Computed values

formula	symmetry	system	measured	theory	remark	result
potassium magnesium carbonate	R-3m	-	density = 2.671 g/cm³ (single crystal)	r2SCAN	-	density ρ 2.81 g/cm³; formation energy with respect to competing phases -12 meV per atom; cohesive energy per atom 5.30 eV atom⁻¹
AuGeSb<sub>2</sub>Se<sub>5</sub>	P2/m	-	-	r²SCAN, of the electrons alone, at long wavelengths	-	n<sub>max</sub> − n<sub>min</sub> 1.671; n 4.873
NiPS	P2<sub>1</sub>3	-	-	r²SCAN, from the optical spectrum	-	Drude plasma frequency 2.89 eV
Na<sub>2</sub>BaO	P4/nmm	-	-	r²SCAN+rVV10	-	density ρ 2.55 g/cm³; formation energy with respect to competing phases 200 meV per atom; cohesive energy per atom 3.05 eV atom⁻¹; DOS(E<sub>F</sub>) 0.26 per eV per atom
Zn2TiO4	Imma	-	-	a calculation of effective masses (r²SCAN on HSE06's structure, without spin-orbit coupling)	-	hole effective mass in the lightest direction 0.95 mₑ; largest principal effective mass of holes 4.60 mₑ; splitting between the top two valence bands at the VBM 0.17 eV; smallest vertical gap to the next band up among states near the conduction band edge 0.71 eV; minimum energy spacing between the highest and second-highest valence bands near the band edge 0.11 eV
NiGa	P6/mmm	-	NiGa (Pm-3m): volume = 12.02 Å³/atom (diffraction)	r²SCAN+rVV10	-	cell volume per atom 14 A^3/atom
NbNiP<sub>2</sub>	Pnma	-	volume = 13.78 Å³/atom (diffraction)	r2SCAN	-	cell volume per atom 14 A^3/atom
calcium diphosphate	C2/m	-	-	r2SCAN	-	theoretical minimum direct energy gap 6.22 eV
NiZrVN2	I4mm	-	-	r2SCAN	-	largest atomic magnetic moment 1.46 μB; saturation magnetization 0.00 T; magnitude of the spin polarization at the Fermi level 0.0 %; energy change from FM to the most stable non-FM ordering -130 meV per magnetic atom
ZnGe2Se3	P3m1	-	-	r²SCAN+rVV10	-	theoretical bandgap energy 0.9 eV
Na<sub>3</sub>Ti<sub>2</sub>O<sub>2</sub>(PO<sub>4</sub>)<sub>2</sub>F	Fmm2	-	-	r2SCAN	-	Tr(κ<sub>L</sub>)/3 of the isotopically pure material at 300 K (BTE, r2SCAN functional) 2.11 W/m·K; four-phonon scattering fraction for heat-carrying modes at 300 K from the Boltzmann transport equation with r2SCAN 20 %
Ba<sub>3</sub>Mn<sub>2</sub>Cd<sub>4</sub>Sb<sub>6</sub>	I4/mmm	-	-	r²SCAN+rVV10	-	magnetization M 0.0 Bohr magnetons per atom
CaCuSb	P6<sub>3</sub>/mmc	-	-	HSE06	-	magnetization M 0.0 Bohr magnetons per atom
Sr<sub>3</sub>In<sub>2</sub>As<sub>4</sub>	C2/c	-	-	evGW0 from r²SCAN	-	minimum vertical QP gap in eigenvalue-only self-consistent GW with fixed W (evGW0) 1.54 eV
KPt<sub>3</sub>(CN)<sub>7</sub>	C222<sub>1</sub>	-	-	HSE06	-	theoretical minimum direct energy gap 2.41 eV; theoretical E<sub>gap</sub> with SO coupling 2.13 eV
IrSn	P2<sub>1</sub>3	wavelength: 633, thickness: 10	-	PBEsol, for the best-conducting or the mean polarisation	-	lowest plasmon energy (best-conducting or mean polarization) 19.63 eV
RhHg<sub>2</sub>	P4/mmm	-	-	PBEsol	-	square-wire resistivity ρ (w = 8 nm, T = 300 K) 20.1 micro-ohm cm
boron phosphate	Pc	-	BPO4 (P3121): volume = 9.48 Å³/atom (diffraction)	PBE0	-	cell volume per atom 11 A^3/atom
SnTaS2	P63/mmc	-	-	r²SCAN, from the optical spectrum	-	Drude plasma frequency 4.31 eV
Li<sub>2</sub>PtGa<sub>2</sub>	R-3m	-	-	r²SCAN, from the optical spectrum	-	Drude plasma frequency 7.10 eV
Cs2AgSbCl6 double perovskite	Fm-3m	-	-	r2SCAN	-	CBM effective mass 0.37 mₑ
KBaGe<sub>6</sub>	P-6m2	-	-	r²SCAN+rVV10, from the Fermi surface	-	average plasma frequency 5.70 eV
SrCu<sub>2</sub>Si<sub>2</sub>	I4/mmm	-	-	r2SCAN	-	fraction of incident solar radiation absorbed by a flat surface 44 %; plasmonic quality factor −ε<sub>1</sub>/ε<sub>2</sub> at 633 nm 0.00; 633 nm reflectivity 41 %; visible light transmittance of a 10 nm thick film 43 %
indium monosulfide	I4/mmm	-	-	r2SCAN	-	magnetization M 0.0 Bohr magnetons per atom
strontium fluorosilicate	R-3m	-	-	PBEsol, quasi-harmonic to first order	-	direction-averaged linear CTE at 300 K from PBEsol 26.8 ppm/K; PBEsol Grüneisen parameter γ at 300 K 1.76
Ag<sub>3</sub>BrCl<sub>2</sub>	P-3m1	-	-	r2SCAN	without LO-TO splitting	highest-frequency Γ mode without LO–TO splitting 187 cm⁻¹
Cs<sub>2</sub>SnBiAs	C2/m	temperature: 300	-	Boltzmann equation in r²SCAN	-	average κ<sub>L</sub> (r2SCAN, 300 K) 0.31 W/m·K; lowest principal lattice thermal conductivity at 300 K from the phonon Boltzmann equation with r2SCAN force constants 0.21 W/m·K; highest-to-lowest directional ratio of lattice thermal conductivity κ<sub>l</sub> at 300 K obtained by solving the BTE with r2SCAN force constants 2.26; mean relative phonon linewidth at 300 K (BTE, r2SCAN) 6.7 %; off-diagonal share of the lattice thermal conductivity at 300 K from r2SCAN Boltzmann transport 23 %
B2 AuZn	Pm-3m	-	-	r2SCAN	-	density ρ 13.93 g/cm³; formation energy with respect to competing phases 14 meV per atom; DOS(E<sub>F</sub>) 0.23 per eV per atom
Hg<sub>2</sub>CdTe<sub>2</sub>Br<sub>2</sub>	I2<sub>1</sub>2<sub>1</sub>2<sub>1</sub>	temperature: 300	-	Boltzmann equation in PET-MAD, on a structure that the potential relaxed and DFT didn't	-	orientationally averaged κ<sub>ph</sub> at T = 300 K from the BTE with MLIP force constants 0.28 W/m·K; lattice thermal conductivity (LTC) along the highest-LTC direction, MLFF-based BTE, 300 K 0.30 W/m·K; lowest directional lattice thermal conductivity at 300 K from the Boltzmann transport equation with a machine-learning interatomic potential 0.24 W/m·K; ratio of maximum to minimum directional lattice thermal conductivity at 300 K from the Boltzmann transport equation with a machine learning interatomic potential 1.28; mean phonon thermal conductivity κ<sub>ph</sub> at 300 K for isotopically pure material (Boltzmann transport, machine-learned force field) 0.28 W/m·K; average phonon linewidth-to-frequency ratio at 300 K from the Boltzmann transport equation with a machine-learned interatomic potential 6.4 %
TlMgTa2O6	R3	-	-	r2SCAN	-	magnetization M 0.1 Bohr magnetons per atom
AlSiS<sub>3</sub>	C2/m	-	-	r²SCAN+rVV10	-	largest principal effective mass of holes 3.24 mₑ; splitting between the top two valence bands at the VBM 1.01 eV; smallest vertical gap to the next band up among states near the conduction band edge 0.00 eV; minimum energy spacing between the highest and second-highest valence bands near the band edge 0.81 eV; average in-plane hole effective mass 1.33 mₑ
RbAsH<sub>2</sub>	Pc	-	-	r2SCAN	-	magnetization M 0.0 Bohr magnetons per atom